How well do first-principles methods describe Zr2Ni7 (C2/m)?

Volume
- calculated, PBE: 13 Å³/atom
- calculated, EAM (force field): 12.44 Å³/atom
- calculated, MACE-MPA-0 (machine-learned potential): 13.07 Å³/atom
- calculated, PBEsol: 12.45 Å³/atom
- calculated, PET-OMat-S (machine-learned potential): 12.85 Å³/atom
- calculated, r2SCAN: 12.63 Å³/atom
- experiment: 12.76 Å³/atom (diffraction)

Formation energy
- calculated, r2SCAN: -0.402 eV/atom
- calculated, MACE-MPA-0 (machine-learned potential): -0.426 eV/atom
- calculated, PBEsol: -0.458 eV/atom
- calculated, PBE: -0.441 eV/atom
- calculated, PET-OMat-S (machine-learned potential): -0.447 eV/atom
- experiment: -365.4 kJ/mol, or -0.4208 eV/atom (formation enthalpy, 298 K, direct synthesis calorimetry)
- experiment: -413.4 kJ/mol, or -0.4761 eV/atom (formation enthalpy, powder, calorimetry)